Formula & Space group & System & Theory & Remark & Average volume per atom [Å^3/atom] & measured \\
\hline
Al$_2$Ni & P$\bar{3}$m1, trigonal & (0001)-plane biaxial strain: +1% & MS2 & - & 13.7 & - \\
Cd4Hg2STe5 & P3m1 & - & DFT (PBE) & - & 34.8 & - \\
AlAs$_3$Ga$_2$ & P3m1, trigonal & P3m1 ordering, 33% unlike pairs & DFT (PBE) & - & 23.7 & - \\
epsilon-Ag3Sn & Pmmn & +0.75% biaxial strain in the (001) plane & DFT (PBE) & - & 19.5 & unstrained Ag3Sn (Pmmn): volume 18.49 Å³/atom (diffraction) \\
GeN$_4$Si$_2$ & P2$_1$/m, monoclinic & - & PET-OMat-S (machine-learned potential) & - & 11.3 & - \\
Co$_2$FeSi & Fm$\bar{3}$m, cubic & - & r2SCAN meta-GGA & doubtful & 11.1 & - \\
wurtzite SZn & - & - & revPBE & - & 20.7 & volume 19.81 Å³/atom (diffraction) \\
As$_2$Cl$_2$FeNb & P$\bar{6}$m2, hexagonal & (0001)-plane biaxial strain: +1% & PBE+D3(BJ) & - & 18.0 & - \\
Co$_3$Cr$_3$Ir$_2$ & P$\bar{6}$m2, hexagonal & (0001)-plane biaxial strain: +1.6% & r2SCAN meta-GGA & - & 11.8 & - \\
CCuNO & R3m, rhombohedral & - & MACE-MPA-0 (machine-learned potential) & - & 13.5 & - \\
BaO$_2$Sr & R$\bar{3}$m, rhombohedral & - & PET-MAD-S 1.6 (machine-learned potential) & - & 19.1 & - \\
GaN$_3$Sc$_2$ & P6$_3$/mmc, hexagonal & - & DFT (PBE) & - & 12.9 & - \\
cubic CaO$_3$Ti & - & under an applied pressure of 6 GPa & DFT (PBE) & - & 11.4 & CaO3Ti (Pnma) at ambient pressure: volume 11.18 Å³/atom (diffraction) \\
GeNiPtSi & P2$_1$/m, monoclinic & (100)-plane biaxial strain: -2.25% & PET-OMAD-S (machine-learned potential) & - & 13.8 & - \\
Cd$_2$S$_2$SeZn & P3m1, trigonal & - & DFT-LDA & - & 23.4 & - \\
LiCrS2 & C2/m & -0.8% biaxial strain in the (001) plane & MACE-MPA-0 (machine-learned potential) & - & 15.8 & unstrained LiCrS2 (P-3m1): volume 15.57 Å³/atom (diffraction) \\
PbTe$_2$Zn & P$\bar{6}$m2, hexagonal & under an applied pressure of 1.5 GPa & PBE+D3(BJ) & - & 33.9 & - \\
CoPd$_2$Si$_6$ & P$\bar{3}$m1, trigonal & - & SevenNet-l3i5 (machine-learned potential) & doubtful: it relaxed to a cell whose proportions differ from the given one's by over 8% & 14.9 & - \\
Al2InGaO6 & R3 & +1.6% uniaxial strain along [11-20] & PET-OMAD-S+D3(BJ) (machine-learned potential) & - & 9.6 & - \\
Ba$_2$NbScSe$_6$ & Fm$\bar{3}$m, cubic & - & MACE-MPA-0 (machine-learned potential) & - & 28.1 & - \\
CoFeMn$_2$ & P4mm, tetragonal & (110)-plane biaxial strain: -1.5% & DFT (PBE) & - & 11.2 & - \\
Mg$_3$S$_4$Zn & Pm$\bar{3}$m, cubic & - & PET-OMat-S (machine-learned potential) & - & 17.6 & - \\
Sn3SiGe4 & Cm & -0.75% uniaxial strain along [010] & PET-MAD-S 1.6 (machine-learned potential) & - & 27.1 & - \\
KLaSi$_4$ & Pmmm, orthorhombic & (100)-plane biaxial strain: +2% & MACE-MPA-0 (machine-learned potential) & - & 23.0 & - \\
AlCd$_2$Cu & Pm, monoclinic & - & MACE-MPA-0 (machine-learned potential) & - & 18.6 & - \\
BiGe$_2$SbTe$_5$ & R3m, rhombohedral & under an applied pressure of 1.5 GPa & optB88-vdW & - & 32.0 & - \\
Mo$_5$N$_6$Ta & C2/m, monoclinic & under an applied pressure of 2 GPa & PET-OMat-S (machine-learned potential) & - & 10.1 & - \\
rock-salt HfN & Fm$\bar{3}$m, cubic & - & DFT (PBE) & - & 11.8 & volume 11.53 Å³/atom (diffraction) \\
CHfNTi & P4/mmm, tetragonal & (001)-plane biaxial strain: +1.5% & MACE-MPA-0 (machine-learned potential) & - & 11.3 & - \\
Sr2AlTaO6 & C2/m & - & DFT (PBEsol) & - & 11.8 & - \\
Y2ScInN4 & R-3m & +3% biaxial strain in the (10-10) plane & DFT (PBE) & - & 14.1 & - \\
AgOScSe & Pmm2, orthorhombic & - & PBE+D3(BJ) & - & 25.9 & - \\